r2SCAN meta-GGA run on La3Pd5 (P-62m) finished: volume = 22.5 Å3/atom
r2SCAN meta-GGA run on TiNiZn5 (P4/mmm, #123) finished: volume = 14.5 Å3/atom
r2SCAN meta-GGA run on Cu3Au4Zn (I4/mmm) finished: volume = 14.8 Å3/atom
r2SCAN meta-GGA run on CoRhSn4 (I4/mcm, #140) finished: volume = 19.8 Å3/atom
r2SCAN meta-GGA run on Ti2PdPtZn4 (P-4m2, #115) finished: volume = 14.5 Å3/atom
r²SCAN+rVV10 run on ordered Cs0.375Rb0.125K0.5I (R-3m, #166) finished: volume = 48.5 Å3/atom
r²SCAN+rVV10 run on C12H16CuN4O4 (P2_1/c, #14) finished: volume = 9.2 Å3/atom
r2SCAN meta-GGA run on Bi4O5F2 (P-1, #2) finished: volume = 17.6 Å3/atom
r2SCAN meta-GGA run on NaLiGe4O9 (Pca2_1, #29) finished: volume = 11.6 Å3/atom; vs expt.: volume = 11.57 Å³/atom (diffraction)
r²SCAN+U run on RaEuCuFeO5 (P4mm, #99) finished: volume = 13.5 Å3/atom
r²SCAN+rVV10 run on NaTlBr2 (R-3m, #166) finished: volume = 30.5 Å3/atom
r²SCAN+rVV10 run on C11H13NO3 (P-1) finished: volume = 8.6 Å3/atom
r2SCAN meta-GGA run on Ag2(BF4)F2 (Pmc2_1, #26) finished: volume = 14.8 Å3/atom
r²SCAN+rVV10 run on RbSrBr2Cl (Cmcm, #63) finished: volume = 34.3 Å3/atom
r2SCAN meta-GGA run on Ta2NbMn9 (P1, #1) finished: volume = 14.1 Å3/atom
r²SCAN+rVV10 run on CaSnSe2 (P4/mmm, #123) finished: volume = 26.4 Å3/atom
r2SCAN meta-GGA run on MoGeSi (P4/nmm, #129) finished: volume = 15.0 Å3/atom
r²SCAN+rVV10 run on Cs3LiPa2Se6 (C2/m) finished: volume = 32.8 Å3/atom
r²SCAN+rVV10 run on Rb3Pm2HoTe6 (C2/m, #12) finished: volume = 37.7 Å3/atom
r2SCAN meta-GGA run on V6MoRu (Amm2) finished: volume = 13.5 Å3/atom
r2SCAN meta-GGA run on CaZrMn4Si4 (P4/mmm, #123) finished: volume = 15.3 Å3/atom
r2SCAN meta-GGA run on HgTeF6 (P-31c, #163) finished: volume = 16.8 Å3/atom
r²SCAN+rVV10 run on Yb3SbBr3 (Pm-3m, #221) finished: volume = 30.6 Å3/atom
r²SCAN+rVV10 run on LaSn3S6 (P2_1/m, #11) finished: volume = 23.9 Å3/atom
r²SCAN+rVV10 run on AlGeI (Cmcm, #63) finished: volume = 30.2 Å3/atom
r2SCAN meta-GGA run on Ti3NiIr2GaAl2 (Amm2, #38) finished: volume = 14.6 Å3/atom
r2SCAN meta-GGA run on MoAgZn2 (P4/mmm, #123) finished: volume = 15.0 Å3/atom
r2SCAN meta-GGA run on Ta3Nb4Co6 (R-3m, #166) finished: volume = 14.3 Å3/atom
r2SCAN meta-GGA run on Y2HfN3 (Immm, #71) finished: volume = 13.4 Å3/atom
r²SCAN+U+rVV10 run on KAgFeBr5 (C2/c, #15) finished: volume = 31.6 Å3/atom
r2SCAN meta-GGA run on AgH2As3O9 (P-1, #2) finished: volume = 11.9 Å3/atom; vs expt.: volume = 11.83 Å³/atom (293 K, diffraction)
r2SCAN meta-GGA run on Mg2NCl (R-3m, #166) finished: volume = 13.9 Å3/atom